Simulation summary

Within DD-RSH-CAM, InAl$_3$PAs$_3$ (Pmm2) is found to have a computed VBM–CBM gap of 1.95 eV.

Within GGA-PBEsol, Sc$_2$Co$_3$In (P6$_3$/mmc) is found to have a C$_{13}$ of 95.14 GPa, a C$_{33}$ of 154.3 GPa, a C$_{44}$ of 21.43 GPa, a maximum site-projected spin moment of 0.835 μ_B, a polycrystalline Poisson's ratio ν (Hill average) of 0.370 and a longitudinal wave speed c$_L$ in a polycrystal of 4.962 km/s.

ScB$_{12}$ (Fm$\bar{3}$m) (at a pressure of 6 GPa) was studied in MACE-MPA-0 (machine-learned potential), where its average volume per atom equals 7.6 Å3/atom. Experimentally, ScB12 (Fm-3m) at ambient pressure has a volume of 7.80 Å³/atom (diffraction).

Within r2SCAN meta-GGA, YNiCu (Pmma) is found to have a N(E) within ~0.2 eV of E$_F$ of 0.624 states/eV per atom.

Within WC, Ga$_2$Al$_2$SbAs$_3$ (P3m1) is found to have a computed VBM–CBM gap of 0.00 eV.

MgCu$_2$SiS$_4$ (I$\bar{4}$2m) was studied in PET-OMat-S (machine-learned potential), where its lowest optical-branch frequency at the BZ center (negative for an imaginary mode) equals 79.29 cm^-1.

Ni$_{13}$Co$_2$ (C2/m) was studied in PET-OMat-S (machine-learned potential), where its E$_f$ equals 0.00 eV/atom.

Within MVS, La$_2$GeCl$_2$ (R$\bar{3}$m) ((0001) plane strained biaxially by +2.4%) is found to have a computed VBM–CBM gap of 0.97 eV.

Within HSE06 hybrid DFT, PuGe$_3$ (P4/mmm) is found to have a net spin moment of 0.00 Bohr magnetons per atom.

Within MS0, LiCd$_2$InSe$_4$ (I$\bar{4}$2m) is found to have a computed E$_g$^dir of 1.612 eV.

Within r2SCAN0, Sn$_2$GeCdSe$_4$ (Pm) is found to have a computed VBM–CBM gap of 0.23 eV.

Eu$_3$Zn$_6$Al$_3$SiGe$_2$ (C2) was studied in GGA-PBEsol, where its net spin moment equals 1.38 Bohr magnetons per atom.